NiCoSi2 (110) (Pmm2), film thickness 8.7 Å by LDA → calculated band-gap energy 0.00 eV
Al2InP3 (11-20) (P3m1), film thickness 8.0 Å by GLLB-SC → calculated band-gap energy 2.73 eV
ordered Zr0.5Ti0.5O2 (100) (I-4m2), film thickness 7.8 Å by HSE06 → calculated band-gap energy 4.57 eV [experiment: bulk Zr0.5Ti0.5O2 (alloy, Pbcn): band gap = 3.65 eV (diffuse reflectance at room temperature)]
ordered Sn0.5Ge0.5O2 (010) (Cmmm), film thickness 10.0 Å by PBEsol → calculated band-gap energy 0.81 eV
ordered Al0.6Ga0.4P (I-4m2) by HSE06 → calculated band-gap energy 2.32 eV
Ga2InAl5Se8, freestanding sheet by HSE06 → calculated band-gap energy 2.78 eV
Ge4SnSiN8 (Pm) by PBE0 → calculated band-gap energy 3.87 eV
wurtzite AlAs (11-20) (P6_3mc), film thickness 4.0 Å by r2SCAN+D3(BJ) → calculated band-gap energy 2.33 eV [experiment: bulk AlAs (zincblende, F-43m): band gap = 2.15 eV (300 K, indirect)]
Ta4RbK3O12 (C2) by LDA → calculated band-gap energy 3.48 eV
wurtzite GaP by PBE+D3 → calculated band-gap energy 1.36 eV [experiment: GaP (P63mc): band gap = 2.19 eV (nanostructure, film, 10 K, photoluminescence excitation)]
ordered Sn0.5Si0.5O2 (010) (Pc), film thickness 16.0 Å by HSE06@PBE → calculated band-gap energy 4.49 eV
InGa2P3 (Imm2), (010) surface, 17.7 Å film by PBE → calculated band-gap energy 0.90 eV
Bi3Sb3Se3Te2S4, freestanding sheet by HSE06 → calculated band-gap energy 1.26 eV
GaAlNAs (R3m), (11-20) surface, 7.1 Å film by r2SCAN → calculated band-gap energy 0.76 eV
ordered ZnTe0.5Se0.5 (P-4m2) by HSE06 → calculated band-gap energy 1.86 eV [experiment: ZnTe0.5Se0.5 (alloy, F-43m): band gap = 2.12 eV]
PdPtCo2 (Pmmm) by PBE → calculated band-gap energy 0.00 eV
rock-salt PbSe (110), film thickness 10.7 Å by RPBE (remark: doubtful: so small a gap may close between the k-points) → calculated band-gap energy 0.05 eV [experiment: bulk PbSe (halite, Fm-3m): band gap = 0.26 eV (298 K)]
AlN, (001) film, about 8 Å thick, with In for the outermost Al by rSCAN → calculated band-gap energy 0.30 eV
ordered Cd0.25Zn0.75O (11-20) (P3m1), film thickness 8.4 Å by LDA → calculated band-gap energy 0.89 eV [experiment: Cd0.25Zn0.75O (alloy, P63mc): band gap = 2.46 eV (film, near-band-edge luminescence)]
Ru2TaTi (110) (P4/mmm), film thickness 4.4 Å by PBE → calculated band-gap energy 0.00 eV
InI (001) (Cmcm), film thickness 11.7 Å by PBEsol → calculated band-gap energy 1.43 eV
3R-MoS2 (R3m), sheet, 3 layers by LDA → calculated band-gap energy 0.91 eV
Bi, (11-20)-oriented slab, approximately 14 Å thick, with As on the outermost Bi sites by r2SCAN → calculated band-gap energy 0.00 eV
scheelite-type PbWO4 (I41/a), (001) surface, 8.9 Å film by PBEsol → calculated band-gap energy 2.96 eV [experiment: bulk PbWO4 (scheelite, I41/a): band gap = 3.9 eV]
ZnCdSeTe (R3m) by rev-vdW-DF2+U → calculated band-gap energy 0.79 eV
HfSTe (P6_3mc), freestanding sheet, 2 layers thick by PBE+D3(BJ) → calculated band-gap energy 0.00 eV
Co2SiGe (P4/mmm) by PBEsol → calculated band-gap energy 0.00 eV
MoTa (Cmmm) by WC → calculated band-gap energy 0.00 eV
Na2Te (Pnma) by WC → calculated band-gap energy 1.56 eV
2H-PbI2 (P-3m1), freestanding sheet, 4 layers thick by HSE06@PBE → calculated band-gap energy 2.89 eV [experiment: bulk PbI2 (P-3m1): band gap = 2.55 eV (a direct gap, at about 4 K, from the exciton series)]
arsenolamprite (As), freestanding sheet, 2 layers thick by PBE+D3 → calculated band-gap energy 0.39 eV [experiment: bulk As (orthorhombic, Cmce): band gap = 0.3 eV (approximate, electrical gap, conductivity vs temperature)]
K3Sb (0001) (P6_3/mmc), film thickness 5.3 Å by HSE06@PBE → calculated band-gap energy 0.98 eV [experiment: K3Sb (hexagonal, P63/mmc): band gap = 1.1 eV (n-type photocathode)]